Simulation summary

YbBi2O4Br (space group P4/mmm, #123) by the Hubbard-I limit (on PBEsol, with multiplets scaled to measurement) -> charge-transfer energy from the filled bands to the 4f shell 3.6 eV, valence of the lanthanide in the Hubbard-I limit 3
EuSbSiO6 (space group P312, #149) by the Hubbard-I limit (on PBEsol, with multiplets scaled to measurement) -> charge-transfer energy from the filled bands to the 4f shell 3.2 eV, valence of the lanthanide in the Hubbard-I limit 3
YbSbO4 (space group P2/c, #13) by the Hubbard-I limit (on PBEsol, with multiplets scaled to measurement) -> charge-transfer energy from the filled bands to the 4f shell 4.2 eV, valence of the lanthanide in the Hubbard-I limit 3
EuScO3 (space group R-3, #148) by the Hubbard-I limit (on PBEsol, with multiplets scaled to measurement) -> charge-transfer energy from the filled bands to the 4f shell 3.2 eV, valence of the lanthanide in the Hubbard-I limit 3
Yb3O4Br (space group Cmcm, #63) by the Hubbard-I limit (on PBEsol, with multiplets scaled to measurement) -> charge-transfer energy from the filled bands to the 4f shell 3.9 eV, valence of the lanthanide in the Hubbard-I limit 3
EuMgAlO4 (space group R3m) by the Hubbard-I limit (on PBEsol, with multiplets scaled to measurement) -> charge-transfer energy from the filled bands to the 4f shell 3.6 eV, valence of the lanthanide in the Hubbard-I limit 3
EuMg2NbN4 (space group Fmm2, #42) by the Hubbard-I limit (on PBEsol, with multiplets scaled to measurement) -> charge-transfer energy from the filled bands to the 4f shell 1.9 eV, valence of the lanthanide in the Hubbard-I limit 3
NaEu(CO3)2 (space group R-3, #148) by the Hubbard-I limit (on PBEsol, with multiplets scaled to measurement) -> charge-transfer energy from the filled bands to the 4f shell 2.4 eV, valence of the lanthanide in the Hubbard-I limit 3
EuBO3 (space group R3m, #160) by the Hubbard-I limit (on PBEsol, with multiplets scaled to measurement) -> charge-transfer energy from the filled bands to the 4f shell 2.8 eV, valence of the lanthanide in the Hubbard-I limit 3
LiEuZn3O5 (space group R3m) by the Hubbard-I limit (on PBEsol, with multiplets scaled to measurement) -> charge-transfer energy from the filled bands to the 4f shell 3.27 eV, valence of the lanthanide in the Hubbard-I limit 3
Ba2EuSbO6 (space group R-3, #148) by the Hubbard-I limit (on PBEsol, with multiplets scaled to measurement) -> charge-transfer energy from the filled bands to the 4f shell 3.3 eV, valence of the lanthanide in the Hubbard-I limit 3
Yb2O3 (space group Pmma, #51) by the Hubbard-I limit (on PBEsol, with multiplets scaled to measurement) -> charge-transfer energy from the filled bands to the 4f shell 4.2 eV, valence of the lanthanide in the Hubbard-I limit 3
EuMoO4Cl (space group P-1, #2) by the Hubbard-I limit (on PBEsol, with multiplets scaled to measurement) -> charge-transfer energy from the filled bands to the 4f shell 3.0 eV, valence of the lanthanide in the Hubbard-I limit 3
Eu2CH2 (space group P-3m1, #164) by the Hubbard-I limit (on PBEsol, with multiplets scaled to measurement) -> charge-transfer energy from the filled bands to the 4f shell 1.2 eV, valence of the lanthanide in the Hubbard-I limit 3